{"compound": "Pb2Cr3As2O2", "space_group": "I-4m2", "system": "-2% biaxial strain in the (001) plane", "method": "PBEsol", "relative change in the (001) interplanar spacing [%]": 5.025}
{"compound": "MnNi10", "space_group": "C2/m, monoclinic", "method": "vdW-DF2", "magnetization M [μB per atom]": 0.77}
{"compound": "InBSb2", "space_group": "P3m1, trigonal", "method": "r2SCAN", "ΔH_f [eV/atom]": 0.32}
{"compound": "MoMn2Al5", "space_group": "I4/mmm, tetragonal", "system": "-4.5% [100] uniaxial strain, lateral dimensions fixed", "method": "PBEsol", "magnetization M [μB per atom]": 0.48}
{"compound": "Mg3HgS2Se2", "space_group": "R3m, rhombohedral", "method": "SevenNet-0 (machine-learned potential)", "lowest optical phonon frequency at Γ (imaginary shown as negative) [cm^-1]": 30.60}
{"compound": "Ag8Ni", "space_group": "I4/mmm, tetragonal", "system": "(001) plane strained biaxially by -1.5%", "method": "PBEsol", "cell volume per atom [Å³ per atom]": 15.8}
{"compound": "Ti2TaMoRh2", "space_group": "P4mm, tetragonal", "method": "BLYP", "cell volume per atom [Å³ per atom]": 16.7}
{"compound": "Ta3TiMn8Ga4", "space_group": "Pm-3m", "method": "PET-OMat-S (machine-learned potential)", "G_VRH [GPa]": 103.2, "polycrystalline Young's modulus (Hill) [GPa]": 261.4, "C11 [GPa]": 287.4, "C12 [GPa]": 135.3, "C44 [GPa]": 126.7, "Poisson's ratio from the Hill-averaged bulk and shear moduli": 0.266}
{"compound": "Pd3ZnO6", "space_group": "Cmmm, orthorhombic", "system": "ε_[010] = -0.5%, uniaxial", "method": "PBEsol", "onset energy of strong light absorption (abs. coeff. 10/μm) [eV]": 1.321, "reflectivity R(λ = 589 nm) [%]": 47.38, "refractive index at 589 nm": 3.738, "optical extinction coefficient at a wavelength of 589 nm": 2.443, "refractive index at 193 nm": 1.383, "optical extinction coefficient at a wavelength of 193 nm": 1.635}
{"compound": "hcp aluminum", "space_group": "P63/mmc, hexagonal", "system": "ε_[0001] = -1.6%, uniaxial", "method": "PBEsol", "remark": "doubtful: the k-mesh, or the interpolation on it, may be too coarse", "E_strain [meV/atom]": 2.607, "uniaxial stress (+ tensile, − compressive) [GPa]": -2.980}
{"compound": "Fe4Co2PdNi", "space_group": "P4mm, tetragonal", "system": "P = 4 GPa", "method": "PBEsol", "volume change [%]": -1.791}
{"compound": "Pr2O2Te (praseodymium oxytelluride)", "space_group": "P-3m1, trigonal", "method": "r2SCAN", "remark": "doubtful: the cell isn't fully relaxed", "magnetization M [μB per atom]": 0.80}
{"compound": "YInPb2O7", "space_group": "Imma, orthorhombic", "method": "r2SCAN", "mass density [g cm⁻³]": 8.169, "mean nearest-neighbour distance [Å]": 2.180, "lattice parameter a [Å]": 7.443, "unit-cell edge length b [Å]": 7.530, "cell length c [Å]": 10.59, "average of the 6 shortest interatomic distances from the Pb site [Å]": 2.149}
{"compound": "Fe2Co9Pd", "space_group": "P3m1, trigonal", "method": "LDA", "remark": "doubtful: it includes the strain energy of another functional's geometry", "ΔH_f [eV/atom]": 0.09}
{"compound": "TaCo2Ni", "space_group": "I-4m2, tetragonal", "system": "under +1.5% shear between [100] and [001]", "method": "HISS", "remark": "doubtful", "E_strain [meV/atom]": 1.234, "τ [GPa]": 2.045}
{"compound": "Sr3RuFe2Se9", "space_group": "P-3m1, trigonal", "method": "PBEsol", "remark": "doubtful", "mass density [g cm⁻³]": 5.742, "mean nearest-neighbour distance [Å]": 2.586, "lattice parameter a [Å]": 6.842, "cell length c [Å]": 8.461, "average of the 2 shortest interatomic distances from the Se site [Å]": 2.435}
{"compound": "Co2FeSi", "space_group": "Fm-3m, cubic", "system": "under +3.6% shear between [001] and [110]", "method": "LDA", "average Fermi velocity [10⁵ m/s]": 1.938, "spin polarization around the Fermi energy [%]": -71.14, "largest atomic spin magnetic moment [μ_B]": 2.679, "measured": "unstrained Co2FeSi (L2_1 full Heusler, Fm-3m): ordered moment = 2.6 μB (for Fe, 300 K, XMCD at L2)"}
{"compound": "IrCo2CuAl4", "space_group": "R-3m, rhombohedral", "method": "PBEsol+DMFT", "maximum PM-phase persistent d-shell moment [μ_B]": 0.290, "largest instantaneous d-shell magnetic moment [μ_B]": 1.344, "quasi-particle mass in units of the bare band mass": 1.395}
{"compound": "Pd3Ni7", "space_group": "C2/m, monoclinic", "method": "HSE06", "remark": "doubtful: it includes the strain energy of another functional's geometry", "ΔH_f [eV/atom]": -0.15}
{"compound": "WGeO4", "space_group": "P4/mmm, tetragonal", "system": "P = 3 GPa", "method": "PBEsol", "average DOS within approximately ±0.2 eV of the Fermi level [states/eV per atom]": 0.532}
{"compound": "Ta2Pt3", "space_group": "P3m1, trigonal", "system": "P = 12 GPa", "method": "LDA", "average DOS within approximately ±0.2 eV of the Fermi level [states/eV per atom]": 0.782}
{"compound": "TaW2Ti4Mo2", "space_group": "C2/m, monoclinic", "method": "MACE-MPA-0 (machine-learned potential)", "cell volume per atom [Å³ per atom]": 16.4}
{"compound": "CdSn5Te6", "space_group": "C2/m, monoclinic", "system": "(001) plane strained biaxially by +1%", "method": "BEEF-vdW", "cell volume per atom [Å³ per atom]": 33.7}
{"compound": "V3In", "space_group": "P4/mmm, tetragonal", "method": "HSE06", "lowest optical phonon frequency at Γ (imaginary shown as negative) [cm^-1]": 148.9}